HISS+SOC gives Hg3Zn2S5 (R3m) a calculated direct band gap of 1.385 eV.
r²SCAN gives TiSb2Rh9 (P-3m1) an average DOS within approximately ±0.4 eV of the Fermi level of 0.668 states/eV per atom.
GGA-PBEsol predicts that trigonal MoSi₅C₆ (P3m1, trigonal) has a formation energy from the elements of -0.08 eV atom⁻¹.
SevenNet-0 (machine-learned potential) predicts that rhombohedral Zn₂CdBeO₄ (R3m, rhombohedral) has a mean atomic volume of 12.0 Å³ per atom.
GGA-PBEsol predicts that cubic FeLaF₆ (Fm3̄m, cubic) has a Poisson's ratio (Voigt–Reuss–Hill average) of 0.340.
GGA-PBEsol predicts that Ta5Cr (P4/mmm) (remark: without LO-TO splitting) has a highest Γ-point phonon frequency of 230 cm^-1.
rVV10 gives monoclinic ordered MoTe₀.₅Se₁.₅ (C2/m, monoclinic) (remark: doubtful) an electron effective mass of 0.69 m0.
r²SCAN gives NbRhAu (I4mm) a unit cell dimension a of 3.373 Å, a c-axis lattice parameter of 8.644 Å, a mass per unit volume of 13.26 g/cm3 and an average nearest-neighbor distance ⟨dNN⟩ of 2.715 Å.
MACE-MPA-0 (machine-learned potential) gives Y3LuB4 (Cm) (+1.6% biaxial strain in the (001) plane, other dimensions held) (remark: without LO-TO splitting) a highest Γ-point phonon frequency of 857 cm^-1.
GGA-PBEsol predicts that orthorhombic Al₆PAs₅ (C222, orthorhombic) ((001) in-plane biaxial strain of +0.75%) has an elastic strain energy of 0.820 meV atom⁻¹ and a mean in-plane stress σ∥ (positive = tensile) of 0.805 GPa.
HSE gives rhombohedral ordered Zn₀.₂Cd₀.₈S₀.₄Se₀.₆ (R3m, rhombohedral) a calculated direct band gap of 1.571 eV.
PBEsol+DMFT predicts that tetragonal ordered Zr₀.₅Hf₀.₅Ru (P4/mmm, tetragonal) has a calculated electronic band gap of 0.00 eV.
SevenNet-l3i5 (machine-learned potential) gives monoclinic CdNa₂SiSeTe₃ (Cm, monoclinic) a G_VRH of 6.38 GPa, a polycrystalline Young's modulus (Hill) of 16.97 GPa, a Poisson's ratio (Voigt–Reuss–Hill average) of 0.330, a longitudinal wave velocity of the polycrystalline aggregate of 2.447 km/s, a transverse elastic wave velocity in the polycrystal of 1.233 km/s and a Debye characteristic temperature from elastic data of 129.6 K.
GGA-PBEsol predicts that trigonal Y₂S₂Te (P3̄m1, trigonal) has a mean atomic volume of 25.6 Å³ per atom.
HSE predicts that Hf2AgNi (Amm2) has an average DOS within approximately ±0.2 eV of the Fermi level of 0.788 states/eV per atom and an average Fermi velocity of 2.840 10⁵ m/s.
GGA-PBEsol predicts that monoclinic PdRb₂AsP (P2₁/m, monoclinic) ((001) in-plane biaxial strain of -2.4%) has an elastic strain energy of 3.332 meV atom⁻¹ and a mean in-plane stress σ∥ (positive = tensile) of -0.808 GPa.
GLLB-SC gives rhombohedral ScTlF₆ (R3̄, rhombohedral) (uniaxially strained by +3.6% along [0001]) a calculated electronic band gap of 7.01 eV.
r²SCAN gives rhombohedral Bi₂ScNaO₆ (R3, rhombohedral) ((0001) in-plane biaxial strain of +3%) a relative change in the (0001) interplanar spacing of -3.019 %.
HSE06+D3(BJ) gives Ag2TeI6 (R-3) a lowest zone-center optical phonon frequency (negative if imaginary) of 21.75 cm^-1.
r²SCAN predicts that triclinic TiCa₄N₄ (P1̄, triclinic) has a mean atomic volume of 15.7 Å³ per atom. As measured, TiCa4N4 (P-1) has a volume of 15.77 Å³/atom (diffraction).
HSE predicts that rhombohedral Cs₃PS₃ (R3m, rhombohedral) (uniaxially strained by +0.75% along [11̄00]) has a calculated direct band gap of 3.477 eV, an elastic strain energy of 0.025 meV atom⁻¹ and a uniaxial stress (+ tensile, − compressive) of 0.067 GPa.
OFR2 predicts that trigonal Sn₂Ni₂ScLa (P3̄m1, trigonal) has a mean atomic volume of 20.5 Å³ per atom.
LDA predicts that CsKMgSe2 (I-4m2) has a lowest zone-center optical phonon frequency (negative if imaginary) of 37.62 cm^-1.
GGA-PBEsol predicts that trigonal Ga₂NbTi₃N₂ (P3m1, trigonal) (remark: without LO-TO splitting) has a highest Γ-point phonon frequency of 607 cm^-1.